First-principles data

crystal  symmetry  functional  remark  enthalpy of formation [eV/atom]  experimental value
cadmium gallium selenide (CdGa₂Se₂)  R-3m  GGA-PBEsol  -  -0.30  -
cadmium mercury telluride (Cd₂Hg₃Te₅)  R3m  N12  -  -0.24  -
Sr₄Ag₃AuP₂Sb₂  Imm2  GGA-PBEsol  -  -0.77  -
PbSnSSe  P21/m  r²SCAN  -  -0.54  -
lithium oxide (LiO₈)  C2/m  rVV10  -  -0.44  -
BaSrSbI  R3m  DFT-LDA  -  -1.53  -
BeCdSi₂As₄  I-4  PET-MAD-S 1.6+D3(BJ) (machine-learned potential)  -  -0.21  -
Ru2GaAl  P4/mmm  DFT-LDA  -  -0.47  -
W₂Mo₂GeSi₇  P4mm  MACE-MPA-0 (machine-learned potential)  -  -0.38  -
barium strontium chloride (BaSr₃Cl₈)  Pm-3m  PET-MAD-S 1.6 (machine-learned potential)  -  -2.90  -
AlB₃AsSb₃  Pmm2  r²SCAN+D4  -  0.19  -
Sr2SiN2F2  P-3m1  r²SCAN  -  -2.15  -
Ge2S3Te  P3m1  OFR2  doubtful: it includes the strain energy of another functional's geometry  -0.17  -
strontium aluminum sulfide (SrAl₂S₄)  I422  AM05  doubtful: it includes the strain energy of another functional's geometry  -1.37  -
MgCd₃S₂Se₂  R-3m  DFT-LDA  doubtful: it includes the strain energy of another functional's geometry  -0.74  -
barium strontium magnesium oxide (BaSr₂Mg₂O₅)  C2/m  HSE  -  -2.49  -
In2CO  I-42d  GGA-PBEsol  -  -0.16  -
barium calcium copper silicide (BaCaCu₂Si₂)  P-3m1  r²SCAN+SOC  -  -0.36  -
PbCd2SeS2  Cm  rev-vdW-DF2  -  -0.55  -
chalcostibite CuSbS2  Pnma  r²SCAN+D3(BJ)  doubtful: it includes the strain energy of another functional's geometry  -0.38  formation enthalpy = -127 kJ/mol (at 298 K, by electromotive force measurements)
zinc tantalum boride (ZnTa₃B₈)  P6/mmm  r²SCAN-L  -  -0.39  -
Cu6SnWSe8  F-43m  GGA-PBEsol  -  -0.28  -
alpha-Cr₂Zr  -  GGA-PBEsol  -  -0.04  -
intermetallic MoIn₄  Im-3m  MACE-MPA-0 (machine-learned potential)  -  0.11  -
GeCl₃  R-3  rVV10  -  -1.00  -
ScV₃O₄Cl₄  Fmm2  rVV10  -  -2.27  -
Pb3Ge2SeTe4  R3m  PET-OMAD-S (machine-learned potential)  -  -0.28  -
TiSTe  P63mc  rVV10  -  -1.07  -
HPbOI  C2/m  DFT-LDA  -  -1.37  -
rubidium tin indium bromide (RbSnInBr₆)  P312  optPBE-vdW  -  -1.30  -
In₄NSbPAs  Cm  HSE  -  -0.07  -
Ge₄S₇O  Cm  BEEF-vdW  -  -0.33  -